Computed values

| formula | symmetry | experimental value | theory | cell volume per atom [A^3/atom] |
|---|---|---|---|---|
| CsCl-type IrGa | Pm-3m | volume = 13.55 Å³/atom (diffraction) | PBE | 14 |